Relaxed structures from a DFT study of Na on Zr's site in ZrSiO4 (I41/amd)

They can include metastable forms and reference structures, such as a clean host or a free molecule. Learned potentials proposed many of the starting structures, and made any amorphous part.

A periodic cell (NaO64Si16Zr15, charge -3), relaxed in HSE06:
96
Lattice="6.6226 -6.6226 5.988 6.6226 6.6226 5.988 -6.6226 -6.6226 5.988" pbc="T T T"
O -1.228 -1.656 2.683
O 1.228 -1.656 2.684
Si 0 -1.657 3.742
Zr 3.319 1.662 3.742
O 3.301 -2.871 4.151
O 3.301 -0.442 4.151
O 0.001 -2.885 4.8
O 0 -0.429 4.8
Zr -0.001 -4.97 5.237
Si 3.276 -1.657 5.246
O 4.511 -4.976 5.65
O 4.511 1.662 5.65
O -4.511 -4.976 5.65
O -2.089 -4.964 5.67
O 2.09 -4.964 5.669
O 2.089 1.65 5.669
O 2.008 -1.657 6.26
O 4.411 -1.657 6.356
Si -3.311 -4.968 6.736
Si 3.312 -4.968 6.736
Na 6.623 -1.656 6.736
Si 3.312 1.655 6.735
Zr 6.623 4.965 6.716
Zr 0 -1.657 6.756
O 6.623 -3.868 7.115
O 0.001 -3.76 7.147
O 6.623 0.556 7.116
O 6.623 -6.271 7.211
O 0.001 -6.18 7.169
O 6.623 2.959 7.212
O -3.316 -6.19 7.802
O 3.316 -6.19 7.802
O -3.304 -3.768 7.822
O 3.304 -3.769 7.822
O 3.304 0.455 7.821
O 3.316 2.877 7.801
Zr -3.308 -8.28 8.232
Zr 3.309 -8.28 8.235
Si 0 -4.961 8.242
Si 6.623 -5.003 8.225
Zr 3.394 -1.656 8.197
Si 6.623 1.691 8.226
O -1.221 -8.279 8.613
O 1.222 -8.279 8.613
O -1.222 -1.657 8.653
O 1.222 -1.657 8.653
O 5.309 -1.657 8.844
O 7.938 -1.657 8.844
O 5.408 -4.978 9.32
O 7.837 -4.979 9.32
O -1.236 -4.935 9.283
O 1.237 -4.935 9.282
O 5.408 1.666 9.32
O 7.838 1.666 9.321
Si 0 -8.279 9.717
Zr 3.304 -4.961 9.732
Si 0 -1.657 9.73
Si 6.623 -1.656 9.743
Zr 3.305 1.648 9.729
Zr 9.942 1.648 9.728
O 3.322 -9.494 10.14
O 3.322 -7.064 10.139
O 3.279 -2.893 10.177
O 9.967 -2.893 10.177
O 3.279 -0.42 10.177
O 9.967 -0.42 10.177
O 0 -9.594 10.616
O 0 -6.965 10.615
O 0 -2.879 10.806
O 6.623 -2.878 10.846
O 0 -0.435 10.806
O 6.623 -0.435 10.847
Si 3.347 -8.279 11.234
Zr 6.622 -4.965 11.228
Si 3.304 -1.657 11.218
Si 9.942 -1.656 11.218
Zr 0.001 -11.508 11.262
Zr 0.001 -5.051 11.264
O 2.112 -4.96 11.639
O 4.534 -4.972 11.658
O 4.615 -8.279 12.248
O 2.212 -8.279 12.343
O 2.103 -1.656 12.312
O 4.524 -1.656 12.29
O 8.722 -1.656 12.291
O 11.142 -1.656 12.313
Si 3.312 -4.968 12.724
Zr 6.623 -1.657 12.724
O 6.623 -6.177 13.135
O 6.623 -3.756 13.157
O 3.319 -6.168 13.809
O 3.307 -3.745 13.79
Zr 3.229 -8.279 14.183
Si 6.623 -4.975 14.229
O 5.386 -5.001 15.27
O 7.86 -5.001 15.27

A periodic cell (NaO64Si16Zr15, charge -2, net moment 1 μB), relaxed in HSE06 with forces of up to 0.13 eV/Å left:
96
Lattice="6.6226 -6.6226 5.988 6.6226 6.6226 5.988 -6.6226 -6.6226 5.988" pbc="T T T"
O -1.221 -1.684 2.67
O 1.222 -1.684 2.671
Si 0 -1.664 3.738
Zr 3.301 1.655 3.735
O 3.298 -0.44 4.145
O 3.314 -2.872 4.152
O 0 -2.898 4.79
O 0 -0.433 4.793
Si 3.281 -1.653 5.244
Zr 0 -4.974 5.265
O -4.514 -4.978 5.649
O 4.515 -4.978 5.649
O -2.09 -4.964 5.668
O 2.09 -4.964 5.667
O 4.565 1.611 5.696
O 2.113 1.651 5.656
O 2.011 -1.664 6.256
O 4.415 -1.63 6.357
Si -3.313 -4.969 6.734
Si 3.313 -4.968 6.734
Na 6.623 -1.752 6.714
Zr 0 -1.643 6.744
Si 3.32 1.649 6.739
Zr 6.623 4.983 6.71
O 6.623 -3.886 7.116
O 0.001 -3.75 7.137
O 6.623 2.897 7.148
O 6.623 -6.283 7.219
O 0.001 -6.17 7.167
O 6.622 0.461 7.233
O -3.317 -6.188 7.805
O 3.318 -6.187 7.805
O -3.309 -3.769 7.821
O 3.309 -3.77 7.821
O 3.298 0.455 7.829
O 3.314 2.875 7.799
Zr -3.305 -8.284 8.23
Zr 3.306 -8.284 8.232
Si 6.623 -5.014 8.228
Si 0 -4.946 8.225
Zr 3.388 -1.656 8.197
Si 6.623 1.78 8.288
O -1.218 -8.26 8.615
O 1.219 -8.26 8.615
O -1.221 -1.64 8.643
O 1.222 -1.64 8.643
O 5.311 -1.644 8.837
O 7.935 -1.643 8.837
O 5.41 -4.982 9.323
O 7.836 -4.982 9.324
O -1.227 -4.915 9.282
O 1.228 -4.915 9.282
O 5.391 1.676 9.304
O 7.855 1.676 9.304
Si 0 -8.261 9.721
Zr 3.323 -4.968 9.724
Si 0.001 -1.63 9.715
Si 6.623 -1.65 9.742
Zr 3.275 1.646 9.733
Zr 9.971 1.646 9.732
O 3.31 -9.495 10.14
O 3.326 -7.063 10.133
O 3.267 -2.906 10.183
O 9.979 -2.906 10.183
O 3.276 -0.426 10.175
O 9.97 -0.426 10.176
O 0 -9.579 10.618
O 0 -6.944 10.635
O 0 -2.864 10.781
O 6.623 -2.874 10.842
O 0 -0.425 10.808
O 6.623 -0.424 10.844
Si 3.343 -8.276 11.231
Zr 0.001 -4.99 11.154
Zr 6.623 -4.96 11.228
Si 3.302 -1.662 11.218
Si 9.944 -1.662 11.218
Zr 0.001 -11.499 11.259
O 4.51 -4.971 11.644
O 2.059 -5.011 11.683
O 4.612 -8.287 12.244
O 2.208 -8.252 12.345
O 2.098 -1.663 12.31
O 4.523 -1.656 12.291
O 8.723 -1.656 12.291
O 11.148 -1.663 12.31
Si 3.303 -4.974 12.727
Zr 6.623 -1.657 12.723
O 6.623 -6.165 13.122
O 6.623 -3.75 13.151
O 3.325 -6.168 13.817
O 3.309 -3.747 13.787
Zr 3.236 -8.279 14.184
Si 6.623 -4.968 14.222
O 5.392 -4.994 15.269
O 7.854 -4.995 15.269

A periodic cell (NaO64Si16Zr15, charge +3, net moment 4 μB), relaxed in HSE06 with forces of up to 0.15 eV/Å left:
96
Lattice="6.6226 -6.6226 5.988 6.6226 6.6226 5.988 -6.6226 -6.6226 5.988" pbc="T T T"
O -1.21 -1.694 2.642
O 1.225 -1.655 2.726
Si -0.036 -1.661 3.753
Zr 3.315 1.678 3.762
O 3.289 -2.847 4.198
O 3.246 -0.4 4.198
O -0.116 -0.444 4.832
O -0.106 -2.859 4.854
Si 3.1 -1.626 5.216
Zr -0.029 -4.962 5.289
O -4.595 -4.88 5.727
O -2.15 -4.925 5.676
O 2.081 -4.89 5.651
O 4.54 -4.9 5.685
O 4.613 1.581 5.725
O 2.133 1.676 5.674
O 1.936 -1.645 6.32
O 4.364 -1.574 6.353
Si 3.295 -4.903 6.725
Zr -0.143 -1.654 6.712
Si -3.348 -4.912 6.773
Na 6.505 -1.744 6.8
Si 3.344 1.647 6.752
Zr 6.638 4.976 6.76
O 0.031 -6.161 7.165
O 6.619 -6.241 7.186
O 6.635 -3.835 7.235
O -0.091 -3.727 7.18
O 6.507 0.486 7.197
O 6.628 2.898 7.152
O -3.315 -6.139 7.845
O 3.284 -6.114 7.788
O 3.331 -3.658 7.786
O 3.349 0.386 7.784
O 3.341 2.849 7.833
O -3.378 -3.703 7.865
Zr 3.337 -8.255 8.165
Si -0.003 -4.954 8.239
Zr -3.291 -8.242 8.252
Si 6.636 -5.12 8.321
Zr 3.119 -1.614 8.306
Si 6.585 1.781 8.305
O 1.252 -8.387 8.582
O -1.268 -1.634 8.643
O 1.131 -1.656 8.653
O 7.863 -1.61 8.7
O -1.176 -8.137 8.76
O 5.297 -1.76 8.909
O 1.227 -4.873 9.302
O 5.399 -4.947 9.318
O 5.364 1.685 9.336
O 7.816 1.685 9.317
O -1.177 -5.039 9.37
O 7.846 -5.026 9.361
Si 0.097 -8.448 9.707
Zr 3.324 -4.922 9.709
Si -0.067 -1.637 9.735
Zr 9.928 1.683 9.734
Si 6.72 -1.645 9.807
Zr 3.271 1.713 9.762
O 3.426 -6.987 10.005
O 3.217 -9.436 10.128
O 9.985 -2.859 10.199
O 3.347 -2.801 10.164
O 3.229 -0.385 10.188
O 9.957 -0.408 10.193
O -0.059 -9.656 10.698
O 0.627 -7.19 10.795
O -0.035 -2.86 10.802
O 6.65 -2.874 10.845
O -0.03 -0.452 10.821
O 6.651 -0.414 10.844
Si 3.174 -8.141 11.076
Zr -0.029 -11.623 11.181
Zr 0.049 -4.844 11.193
Zr 6.614 -4.966 11.287
Si 3.322 -1.59 11.273
Si 9.953 -1.631 11.258
O 1.626 -7.766 11.681
O 4.508 -4.951 11.652
O 2.082 -4.923 11.663
O 2.103 -1.649 12.342
O 4.542 -1.601 12.344
O 8.725 -1.637 12.299
O 11.168 -1.638 12.32
O 4.129 -8.23 12.361
Si 3.306 -4.936 12.746
Zr 6.638 -1.636 12.759
O 6.592 -6.2 13.125
O 6.584 -3.757 13.168
O 3.223 -6.157 13.821
O 3.338 -3.72 13.828
Si 6.6 -4.994 14.22
Zr 3.282 -8.231 14.356
O 5.376 -5.057 15.279
O 7.834 -5.042 15.275

A periodic cell (NaO64Si16Zr15, charge +2, net moment 1 μB), relaxed in HSE06 with forces of up to 0.14 eV/Å left:
96
Lattice="6.6226 -6.6226 5.988 6.6226 6.6226 5.988 -6.6226 -6.6226 5.988" pbc="T T T"
O -1.226 -1.531 2.614
O 1.24 -1.526 2.612
Si 0.009 -1.598 3.646
Zr 3.285 1.633 3.762
O 0.004 -3.175 4.112
O 3.267 -2.875 4.159
O 3.322 -0.452 4.186
O -0.027 -0.605 4.895
Zr -0.001 -5.108 5.324
Si 3.259 -1.675 5.267
O -4.496 -5.019 5.647
O -2.069 -4.97 5.691
O 2.074 -4.969 5.69
O 4.504 -4.979 5.67
O 4.58 1.649 5.677
O 2.12 1.653 5.674
O 1.969 -1.733 6.275
O 4.38 -1.642 6.411
Si -3.307 -4.975 6.746
Si 3.342 1.651 6.748
Zr 6.64 5.064 6.718
Si 3.304 -4.971 6.754
Na 6.515 -1.917 6.925
Zr -0.005 -1.563 6.855
O -0.007 -3.702 7.055
O -0.005 -6.159 7.23
O 6.618 -6.243 7.197
O 6.646 -3.903 7.198
O 6.629 2.887 7.236
O -3.273 -6.173 7.845
O 3.285 -6.184 7.835
O 3.319 -3.763 7.838
O -3.383 -3.729 7.793
O 3.254 0.441 7.823
O 3.365 2.875 7.816
Zr -3.309 -8.285 8.239
Zr 3.331 -8.276 8.197
Si -0.012 -4.862 8.206
Zr 3.262 -1.665 8.179
Si 6.626 -5.043 8.286
O -1.21 -8.284 8.679
O 1.239 -8.277 8.679
O -1.227 -1.584 8.693
O 1.204 -1.573 8.683
Si 6.626 2.336 8.739
O 7.875 -1.645 8.761
O 5.324 -1.519 8.93
O -1.226 -4.79 9.284
O 1.197 -4.806 9.288
O 5.379 1.498 9.29
O 7.869 1.491 9.296
O 7.827 -5.071 9.385
O 5.417 -5.034 9.378
Si 0.014 -8.437 9.693
Zr 3.324 -4.953 9.733
Si -0.011 -1.502 9.748
Zr 3.299 1.621 9.73
Si 6.725 -1.669 9.83
Zr 9.94 1.647 9.757
O 3.385 -9.514 10.14
O 3.417 -0.486 10.139
O 3.331 -7.055 10.182
O 3.298 -2.9 10.159
O 9.945 -2.888 10.174
O 9.942 -0.449 10.167
O -0.004 -6.868 10.57
O 0.019 -9.513 10.806
O 0.001 -2.719 10.824
O 0.005 -0.333 10.835
O 6.661 -2.912 10.854
O 6.655 -0.49 10.93
Zr -0.013 -4.671 11.121
Si 3.468 -8.3 11.179
Si 3.351 -1.696 11.236
Si 9.939 -1.665 11.241
Zr -0.003 -11.515 11.327
Zr 6.617 -4.98 11.264
O 2.028 -4.963 11.646
O 4.495 -4.961 11.667
O 0.012 -6.748 11.866
O 2.154 -8.279 12.245
O 4.603 -8.363 12.304
O 2.118 -1.651 12.287
O 4.551 -1.692 12.331
O 8.726 -1.661 12.323
O 11.16 -1.659 12.301
Si 3.258 -4.985 12.724
Zr 6.632 -1.682 12.771
O 6.616 -6.141 13.165
O 6.625 -3.734 13.176
O 3.265 -6.267 13.722
O 3.256 -3.785 13.82
Zr 3.289 -8.296 14.295
Si 6.616 -4.935 14.266
O 5.377 -4.955 15.296
O 7.846 -4.939 15.309

A periodic cell (NaO64Si16Zr15, charge +1), relaxed in DD-RSH-CAM:
96
Lattice="6.6226 -6.6226 5.988 6.6226 6.6226 5.988 -6.6226 -6.6226 5.988" pbc="T T T"
O -1.163 -1.598 2.624
O 1.223 -1.581 2.682
Si -0.004 -1.654 3.743
Zr 3.309 1.647 3.762
O 3.281 -2.838 4.157
O 3.28 -0.442 4.176
O -0.077 -2.88 4.805
O -0.059 -0.494 4.862
Zr -0.029 -5.006 5.207
Si 3.235 -1.65 5.261
O 2.08 -4.954 5.638
O -4.541 -4.922 5.647
O 4.508 -4.896 5.632
O 4.528 1.65 5.644
O -2.126 -4.966 5.655
O 2.11 1.61 5.684
O 1.963 -1.69 6.283
O 4.329 -1.629 6.412
Si 3.3 -4.95 6.708
Si -3.339 -4.941 6.737
Zr -0.04 -1.716 6.709
Na 6.456 -1.49 6.738
Si 3.333 1.632 6.738
Zr 6.68 5.007 6.766
O 0.025 -6.217 7.121
O 6.6 -5.805 7.124
O 6.596 0.638 7.063
O -0.063 -3.8 7.155
O 6.655 3.003 7.191
O 3.322 -6.171 7.748
O -3.314 -6.154 7.819
O 3.27 -3.77 7.823
O -3.357 -3.739 7.828
O 6.217 -3.317 7.83
O 3.315 0.437 7.831
O 3.355 2.855 7.791
Zr 3.371 -8.265 8.15
Si -0.01 -5.023 8.224
Zr 3.233 -1.678 8.186
Si 6.615 1.731 8.215
Zr -3.274 -8.251 8.267
Si 6.531 -4.866 8.412
O 1.274 -8.461 8.545
O -1.176 -1.686 8.648
O 1.211 -1.688 8.64
O 5.617 -2.358 8.71
O -1.129 -8.205 8.755
O 8.037 -1.649 8.761
O -1.189 -5.075 9.339
O 1.202 -4.977 9.294
O 5.407 1.686 9.299
O 7.804 1.685 9.317
O 7.805 -4.945 9.374
O 5.368 -5.07 9.47
Si 0.146 -8.503 9.688
Zr 3.279 -4.936 9.731
Si 0.027 -1.685 9.731
Zr 3.318 1.656 9.713
Zr 9.904 1.684 9.732
Si 6.846 -1.804 9.774
O 3.413 -7.026 9.993
O 3.288 -9.462 10.088
O 3.417 -0.469 10.123
O 3.32 -2.859 10.169
O 10.042 -2.868 10.194
O 10.047 -0.424 10.187
O -0.009 -9.694 10.702
O 6.547 -0.528 10.707
O 0.7 -7.274 10.753
O 0.031 -2.869 10.822
O 0.028 -0.482 10.814
O 6.803 -2.932 10.917
Zr -0.028 -11.651 11.106
Si 3.208 -8.188 11.052
Si 3.366 -1.647 11.239
Si 10.012 -1.641 11.241
Zr 6.608 -5.028 11.312
Zr 0.02 -4.89 11.276
O 1.659 -7.874 11.633
O 2.112 -4.927 11.64
O 4.514 -4.979 11.715
O 4.147 -8.257 12.339
O 4.561 -1.683 12.342
O 2.142 -1.595 12.308
O 8.777 -1.621 12.268
O 11.216 -1.634 12.312
Zr 6.664 -1.698 12.724
Si 3.293 -4.957 12.754
O 6.599 -6.251 13.139
O 6.587 -3.812 13.182
O 3.238 -6.165 13.831
O 3.296 -3.738 13.825
Si 6.606 -5.047 14.21
Zr 3.37 -8.252 14.346
O 5.39 -5.081 15.263
O 7.833 -5.076 15.257

A periodic cell (NaO64Si16Zr15, net moment 1 μB), relaxed in DD-RSH-CAM with forces of up to 0.16 eV/Å left:
96
Lattice="6.6226 -6.6226 5.988 6.6226 6.6226 5.988 -6.6226 -6.6226 5.988" pbc="T T T"
O -1.222 -1.53 2.607
O 1.222 -1.531 2.608
Si 0 -1.581 3.644
Zr 3.288 1.66 3.752
O 0 -3.15 4.103
O 3.258 -2.867 4.143
O 3.302 -0.451 4.17
O 0 -0.572 4.865
Zr -0.001 -5.141 5.327
Si 3.233 -1.672 5.25
O -4.498 -4.973 5.67
O -2.079 -4.973 5.705
O 2.079 -4.973 5.705
O 4.498 -4.974 5.669
O 2.137 1.652 5.678
O 4.59 1.651 5.684
O 1.945 -1.738 6.228
O 4.367 -1.64 6.362
Si 3.354 1.652 6.749
Zr 6.623 5.062 6.715
Si -3.308 -4.963 6.758
Si 3.308 -4.963 6.757
Zr -0.001 -1.563 6.853
Na 6.625 -1.933 6.963
O 0 -3.732 7.063
O 6.623 -6.253 7.21
O 0.001 -6.165 7.23
O 6.621 -3.934 7.174
O 6.622 2.885 7.259
O -3.292 -6.175 7.832
O 3.291 -6.174 7.831
O -3.324 -3.773 7.849
O 3.325 -3.774 7.849
O 3.293 0.451 7.823
O 3.367 2.87 7.81
Zr -3.321 -8.277 8.234
Zr 3.322 -8.278 8.235
Si 0 -4.877 8.208
Zr 3.413 -1.654 8.223
Si 6.623 -5.044 8.279
O -1.214 -8.286 8.658
O 1.214 -8.288 8.656
O -1.215 -1.583 8.681
O 1.215 -1.584 8.681
Si 6.622 2.365 8.767
O 5.331 -1.654 8.859
O 7.915 -1.654 8.86
O -1.199 -4.828 9.293
O 1.2 -4.824 9.291
O 5.385 1.525 9.319
O 7.859 1.525 9.319
O 5.426 -5.041 9.373
O 7.819 -5.04 9.373
Si 0.001 -8.439 9.673
Zr 3.334 -4.963 9.742
Si 0 -1.518 9.729
Zr 3.292 1.631 9.748
Zr 9.953 1.631 9.746
Si 6.622 -1.686 9.772
O 3.364 -9.49 10.131
O 3.321 -7.073 10.157
O 3.28 -2.895 10.195
O 9.966 -2.894 10.195
O 3.292 -0.436 10.189
O 9.953 -0.437 10.189
O 0.009 -6.892 10.549
O 0 -9.526 10.766
O -0.001 -2.736 10.815
O 0 -0.355 10.829
O 6.622 -2.906 10.863
O 6.623 -0.505 10.915
Zr 0.001 -4.687 11.121
Si 3.389 -8.295 11.238
Si 3.313 -1.663 11.232
Si 9.932 -1.663 11.232
Zr 0 -11.513 11.318
Zr 6.622 -4.963 11.258
O 2.03 -4.974 11.674
O 4.485 -4.971 11.666
O -0.011 -6.795 11.831
O 4.677 -8.361 12.216
O 2.255 -8.261 12.35
O 2.1 -1.658 12.303
O 4.517 -1.661 12.322
O 8.728 -1.661 12.322
O 11.145 -1.657 12.303
Si 3.267 -4.971 12.738
Zr 6.622 -1.693 12.731
O 6.623 -6.126 13.155
O 6.622 -3.742 13.173
O 3.33 -6.172 13.812
O 3.255 -3.752 13.797
Zr 3.21 -8.277 14.21
Si 6.622 -4.938 14.26
O 5.4 -4.946 15.298
O 7.845 -4.946 15.298

A periodic cell (NaO64Si16Zr15, charge -1), relaxed in DD-RSH-CAM with forces of up to 0.19 eV/Å left:
96
Lattice="6.6226 -6.6226 5.988 6.6226 6.6226 5.988 -6.6226 -6.6226 5.988" pbc="T T T"
O -1.202 -1.699 2.664
O 1.224 -1.668 2.732
Si -0.024 -1.672 3.761
Zr 3.312 1.636 3.76
O 3.308 -2.851 4.151
O 3.28 -0.444 4.163
O -0.1 -0.467 4.838
O -0.094 -2.867 4.855
Zr -0.009 -4.982 5.241
Si 3.24 -1.653 5.248
O 4.502 -4.956 5.641
O -4.497 -4.957 5.664
O -2.095 -4.937 5.681
O 2.09 -4.913 5.655
O 2.108 1.643 5.675
O 4.523 1.647 5.653
O 1.96 -1.671 6.237
O 4.358 -1.624 6.362
Si 3.306 -4.936 6.722
Zr 0.015 -1.67 6.745
Si 3.326 1.645 6.741
Si -3.305 -4.943 6.754
Zr 6.668 4.975 6.751
Na 6.455 -1.732 6.867
O 6.654 -3.906 7.116
O 6.612 0.582 7.067
O 6.624 -6.281 7.239
O 0.041 -6.18 7.162
O -0.048 -3.765 7.194
O 6.642 2.943 7.19
O -3.293 -6.163 7.823
O 3.314 -6.163 7.755
O 3.307 -3.75 7.824
O 3.304 0.457 7.832
O 3.348 2.865 7.793
O -3.332 -3.752 7.855
Zr 3.363 -8.272 8.165
Si 6.638 -5.011 8.245
Zr 3.411 -1.634 8.239
Si 6.617 1.678 8.222
Zr -3.297 -8.264 8.267
Si 0.014 -4.989 8.255
O 1.263 -8.396 8.54
O -1.188 -1.654 8.649
O 1.231 -1.657 8.642
O -1.152 -8.165 8.722
O 7.95 -1.669 8.78
O 5.34 -1.659 8.856
O 1.234 -4.955 9.311
O 5.427 -4.958 9.328
O 7.834 -5.011 9.347
O 5.411 1.66 9.312
O 7.817 1.678 9.317
O -1.166 -5.071 9.366
Si 0.115 -8.466 9.661
Zr 3.328 -4.909 9.709
Si 6.659 -1.663 9.737
Si 0.037 -1.65 9.725
Zr 3.294 1.647 9.731
Zr 9.942 1.68 9.726
O 3.403 -7.011 10.005
O 3.232 -9.455 10.103
O 3.299 -2.86 10.202
O 10.027 -2.876 10.195
O 3.299 -0.417 10.204
O 10.004 -0.433 10.192
O -0.028 -9.69 10.605
O 0.633 -7.249 10.754
O 0.025 -2.866 10.803
O 6.669 -2.867 10.847
O 0.028 -0.46 10.818
O 6.67 -0.452 10.836
Si 3.141 -8.174 11.056
Zr 6.619 -4.969 11.242
Si 9.988 -1.653 11.243
Zr 0 -11.581 11.278
Zr 0.039 -4.905 11.309
Si 3.336 -1.638 11.253
O 1.59 -7.852 11.627
O 2.131 -4.938 11.646
O 4.529 -4.987 11.67
O 8.767 -1.653 12.278
O 11.188 -1.653 12.313
O 2.139 -1.646 12.349
O 4.548 -1.646 12.334
O 4.044 -8.259 12.361
Si 3.319 -4.967 12.741
Zr 6.654 -1.662 12.702
O 6.609 -6.201 13.129
O 6.598 -3.779 13.167
O 3.25 -6.168 13.825
O 3.339 -3.745 13.806
Si 6.614 -5.006 14.229
Zr 3.299 -8.263 14.366
O 5.381 -5.061 15.261
O 7.849 -5.035 15.264

A periodic cell (NaO64Si16Zr15, charge -2, net moment 1 μB), relaxed in DD-RSH-CAM:
96
Lattice="6.6226 -6.6226 5.988 6.6226 6.6226 5.988 -6.6226 -6.6226 5.988" pbc="T T T"
O -1.213 -1.66 2.682
O 1.214 -1.66 2.682
Zr 3.31 1.663 3.745
Si 0 -1.663 3.751
O 3.296 -2.862 4.146
O 3.299 -0.449 4.146
O 0 -2.887 4.801
O 0 -0.441 4.803
Zr 0 -4.971 5.233
Si 3.268 -1.656 5.241
O -4.503 -4.975 5.657
O -2.091 -4.964 5.665
O 2.092 -4.964 5.665
O 4.504 -4.975 5.657
O 2.1 1.649 5.667
O 4.509 1.681 5.656
O 2.01 -1.661 6.255
O 4.401 -1.641 6.347
Si -3.303 -4.968 6.736
Si 3.304 -4.968 6.736
Si 3.31 1.661 6.738
Zr 6.623 4.995 6.734
Zr 0 -1.66 6.759
Na 6.622 -1.7 6.834
O 6.623 0.589 7.049
O 6.623 -3.895 7.119
O 6.623 -6.265 7.221
O 0.001 -6.184 7.171
O 0 -3.773 7.173
O 6.623 2.954 7.194
O -3.309 -6.183 7.803
O 3.309 -6.183 7.803
O -3.288 -3.778 7.826
O 3.289 -3.778 7.826
O 3.3 0.467 7.821
O 3.316 2.875 7.802
Zr -3.33 -8.279 8.225
Zr 3.331 -8.279 8.225
Si 0.001 -4.978 8.246
Si 6.623 -5.007 8.24
Zr 3.397 -1.652 8.196
Si 6.623 1.678 8.211
O -1.217 -8.303 8.596
O 1.218 -8.304 8.596
O -1.214 -1.641 8.659
O 1.215 -1.641 8.659
O 5.317 -1.657 8.844
O 7.929 -1.657 8.845
O -1.203 -4.991 9.326
O 1.205 -4.989 9.326
O 5.415 -4.984 9.326
O 7.831 -4.984 9.327
O 5.417 1.654 9.299
O 7.829 1.654 9.299
Si 0 -8.411 9.63
Zr 3.314 -4.959 9.733
Si 6.623 -1.66 9.743
Si 0 -1.619 9.722
Zr 3.302 1.648 9.729
Zr 9.944 1.647 9.729
O 3.327 -9.484 10.134
O 3.324 -7.071 10.134
O 3.27 -2.885 10.176
O 9.976 -2.885 10.176
O 3.276 -0.425 10.174
O 9.97 -0.425 10.174
O -0.003 -7.01 10.555
O 0.001 -9.558 10.678
O 6.623 -2.874 10.844
O 0 -2.836 10.807
O 0 -0.423 10.814
O 6.623 -0.445 10.843
Si 3.355 -8.278 11.229
Zr 6.623 -4.976 11.235
Si 3.299 -1.654 11.215
Si 9.947 -1.654 11.215
Zr 0.001 -11.535 11.286
Zr 0 -4.876 11.3
O 2.114 -4.942 11.644
O 4.523 -4.973 11.655
O 4.613 -8.284 12.244
O 2.221 -8.263 12.334
O 2.1 -1.653 12.309
O 4.511 -1.655 12.284
O 8.735 -1.655 12.284
O 11.146 -1.653 12.309
Si 3.313 -4.962 12.726
Zr 6.623 -1.661 12.679
O 6.623 -6.169 13.142
O 6.623 -3.762 13.156
O 3.323 -6.156 13.809
O 3.307 -3.747 13.79
Zr 3.226 -8.274 14.183
Si 6.623 -4.973 14.231
O 5.401 -4.977 15.283
O 7.845 -4.977 15.283

A periodic cell (NaO64Si16Zr15, charge -3), relaxed in DD-RSH-CAM:
96
Lattice="6.6226 -6.6226 5.988 6.6226 6.6226 5.988 -6.6226 -6.6226 5.988" pbc="T T T"
O -1.222 -1.658 2.687
O 1.223 -1.657 2.687
Si 0 -1.657 3.742
Zr 3.321 1.664 3.742
O 3.299 -2.864 4.15
O 3.299 -0.448 4.15
O 0 -2.879 4.797
O 0 -0.435 4.797
Zr 0.002 -4.969 5.24
Si 3.269 -1.657 5.242
O -4.504 -4.973 5.65
O -2.096 -4.963 5.671
O 2.097 -4.963 5.671
O 4.505 -4.973 5.651
O 2.097 1.649 5.671
O 4.504 1.659 5.651
O 2.006 -1.656 6.25
O 4.392 -1.656 6.356
Si -3.311 -4.968 6.735
Si 3.313 -4.968 6.736
Na 6.623 -1.656 6.736
Si 3.312 1.654 6.736
Zr 6.623 4.967 6.716
Zr 0 -1.656 6.756
O 6.624 -3.888 7.116
O 0 -3.767 7.148
O 6.623 0.576 7.115
O 6.623 -6.272 7.222
O 0 -6.172 7.17
O 6.623 2.959 7.221
O -3.316 -6.182 7.801
O 3.317 -6.182 7.8
O -3.306 -3.775 7.821
O 3.307 -3.775 7.821
O 3.307 0.462 7.822
O 3.317 2.869 7.801
Zr -3.312 -8.279 8.231
Zr 3.312 -8.279 8.231
Si 0.001 -4.961 8.241
Si 6.623 -5.011 8.23
Zr 3.399 -1.658 8.196
Si 6.623 1.698 8.23
O -1.213 -8.279 8.611
O 1.214 -8.279 8.611
O -1.215 -1.657 8.655
O 1.216 -1.657 8.655
O 5.316 -1.656 8.848
O 7.93 -1.656 8.848
O 5.415 -4.981 9.321
O 7.832 -4.981 9.321
O -1.23 -4.936 9.28
O 1.231 -4.936 9.281
O 5.414 1.668 9.322
O 7.831 1.668 9.321
Si 0 -8.279 9.713
Zr 3.304 -4.959 9.728
Si 0 -1.657 9.729
Si 6.623 -1.657 9.747
Zr 3.302 1.647 9.73
Zr 9.943 1.646 9.732
O 3.325 -9.487 10.138
O 3.324 -7.071 10.138
O 3.28 -2.885 10.179
O 9.966 -2.886 10.179
O 3.28 -0.427 10.178
O 9.966 -0.427 10.178
O 0 -9.586 10.612
O 0 -6.972 10.611
O 0 -2.871 10.805
O 6.623 -2.87 10.849
O 0 -0.442 10.804
O 6.623 -0.443 10.848
Si 3.355 -8.279 11.23
Zr 6.622 -4.969 11.227
Si 3.305 -1.656 11.219
Si 9.941 -1.657 11.219
Zr 0 -11.504 11.264
Zr -0.001 -5.055 11.26
O 2.119 -4.963 11.638
O 4.525 -4.973 11.659
O 4.616 -8.279 12.238
O 2.232 -8.279 12.345
O 2.111 -1.656 12.311
O 4.516 -1.656 12.291
O 8.73 -1.657 12.29
O 11.135 -1.657 12.311
Si 3.311 -4.968 12.724
Zr 6.623 -1.656 12.723
O 6.623 -6.168 13.136
O 6.623 -3.764 13.157
O 3.316 -6.16 13.81
O 3.306 -3.754 13.789
Zr 3.225 -8.28 14.185
Si 6.623 -4.974 14.229
O 5.393 -4.999 15.269
O 7.852 -4.999 15.269
